Ag2ZnAl in Pmm2; r2SCAN meta-GGA; formation energy per atom: -0.02 eV per atom
PdEuF6 in No. 148; r2SCAN meta-GGA; formation energy per atom: -2.65 eV per atom
ordered Ba2.5Sr0.5As2 in No. 71; r2SCAN+rVV10; formation energy per atom: -1.25 eV per atom
La2Mg2In in C2/m; r2SCAN meta-GGA; formation energy per atom: -0.30 eV per atom
La4Sr in No. 139; r2SCAN meta-GGA; formation energy per atom: 0.03 eV per atom
Al5CuIr4 in No. 123; r2SCAN meta-GGA; formation energy per atom: -0.88 eV per atom
Y6Si2Se3S in C2/m; r2SCAN meta-GGA; formation energy per atom: -1.77 eV per atom
Mn2V6Ti in No. 12; r2SCAN meta-GGA; formation energy per atom: -0.07 eV per atom
MgTiCo2 in Fm-3m; r2SCAN meta-GGA; formation energy per atom: -0.12 eV per atom
FePd3 in R-3m; r2SCAN meta-GGA; formation energy per atom: -0.09 eV per atom; vs experiment: FePd3 (Pm-3m): formation enthalpy = -63.99 kJ/mol (high-temperature direct synthesis calorimetry)
BaAuGe in P63/mmc; r2SCAN meta-GGA; formation energy per atom: -0.72 eV per atom
Y4Rh2Ag in R-3m; r2SCAN meta-GGA; formation energy per atom: -0.59 eV per atom
ScMn4As2 in P42/mnm; r2SCAN meta-GGA; formation energy per atom: -0.51 eV per atom
InGeO3 in C2/c; r2SCAN meta-GGA; formation energy per atom: -1.62 eV per atom
HfCaRb2Te4 in No. 10; r2SCAN+rVV10; formation energy per atom: -1.35 eV per atom
Rb6SeBr2Cl2 in No. 12; r2SCAN+rVV10; formation energy per atom: -1.83 eV per atom